Simulation summary

formula & space group & case & functional & remark & result & experimental value \\
\hline
tetragonal BInP2 & P-4m2 & - & rSCAN & - & calculated band gap 0.47 eV & - \\
cubic ordered In0.25Ga0.75N & Pm-3m & - & GGA-PBE & - & bulk modulus 186 GPa & - \\
orthorhombic AsCrGe & Pbca & - & GGA-PBE & - & calculated gap between filled and empty bands at the mesh's k-points, which can be wider than the band gap (0 if under 0.1 eV) 0.00 eV & - \\
trigonal C3Mo2N3Nb4 & P3m1 & - & DFT-LDA & - & density of states within about 0.4 eV of the Fermi level 0.325 states/eV per atom & - \\
NiSi2 & Fm-3m & - & LAK & without LO-TO splitting & highest zone-center phonon frequency 341 cm⁻¹ & - \\
tetragonal ordered Sn0.125Si0.375Ge0.5 & I-42m & +2.4% shear strain between [001] and [110] & GGA-PBEsol & without LO-TO splitting & highest zone-center phonon frequency 402 cm⁻¹ & - \\
tetragonal AgCl2Rb & P4/mmm & - & vdW-DF & doubtful & hole mass (harmonic mean over directions) 1.152 m_e & - \\
Suzuki-type Cl8MnNa6 & - & +3% uniaxial strain along [110] & PBE0 & - & calculated band gap 5.89 eV & - \\
rhombohedral ordered Sc0.5In0.5N & R-3m & - & rev-vdW-DF2 & - & elastic constant C33 343.8 GPa; elastic constant C44 81.37 GPa & - \\
orthorhombic Cu2Ga2HfO8Sn & Imm2 & - & GGA-PBEsol & - & net magnetic moment 0.03 μB per atom & - \\
monoclinic Li2NiS4Ti & P2/m & - & PET-OMat-S (machine-learned potential) & - & shear modulus (Hill average) 31.60 GPa; Young's modulus (Hill average) 79.09 GPa & - \\
anti-K2NiF4-type OSb2Sr4 & - & +6.75% shear strain between [100] and [001] & GGA-PBEsol & - & energy relative to the unstrained cell 10.46 meV/atom; shear stress 1.654 GPa & - \\
trigonal MoN2Zr & P-3m1 & - & PET-OMAD-S (machine-learned potential) & - & lowest optical phonon at the zone centre (negative if imaginary) 146.0 cm⁻¹ & - \\
R8 Sn & R-3 & - & GGA-PBEsol & - & volume 30.2 Å³ per atom & Sn (I41/amd): volume = 27.06 Å³/atom (298 K, diffraction) \\
tetragonal N2Se2VW & P4/mmm & -1.5% biaxial strain in the (001) plane & PBE+D3(BJ) & doubtful: the average over energy may be far from the value at the Fermi level itself, and can even change the other way & density of states within about 0.2 eV of the Fermi level 0.657 states/eV per atom; spin polarisation near the Fermi level 19.72 % & - \\
Mg4SSe3 & Pm & -3.6% uniaxial strain along [001] & SevenNet-0 (machine-learned potential) & - & energy relative to the unstrained cell 5.119 meV/atom; uniaxial stress, positive in tension -1.701 GPa & - \\
cubic perovskite HfO3Pb & - & - & r2SCAN+SOC & - & hole mass (harmonic mean over directions) 0.458 m_e & - \\
monoclinic ordered Hf0.5Ti0.5O2 & Cm & -1% uniaxial strain along [010] & GGA-PBE & - & energy relative to the unstrained cell 0.815 meV/atom; uniaxial stress, positive in tension -1.841 GPa & - \\
orthorhombic Br3Cl3Cs3KRb2 & Cmm2 & +3.6% biaxial strain in the (010) plane, other dimensions held & r2SCAN meta-GGA & doubtful & hole mass (harmonic mean over directions) 1.828 m_e & - \\
cubic BSc3Sn & Pm-3m & - & GGA-PBEsol & without LO-TO splitting & highest zone-center phonon frequency 494 cm⁻¹ & - \\
orthorhombic AlHfMn & Amm2 & - & GGA-PBE & - & net magnetic moment 0.00 μB per atom & - \\
WMo3N4 & Fmm2 & +0.8% uniaxial strain along [010] & GGA-PBEsol & - & volume 10.0 Å³ per atom & - \\
trigonal Au2Ge2Te5 & P-3m1 & - & rVV10 & - & density 7.993 g/cm³; mean distance to the nearest neighbour 2.956 Å; lattice constant a 4.272 Å; lattice constant c 15.47 Å; mean distance from the Au site to its 6 nearest neighbours 2.940 Å & - \\
tetragonal ordered Zr0.5Ti0.5S2 & I-4m2 & - & DFT-LDA & - & volume 20.4 Å³ per atom & - \\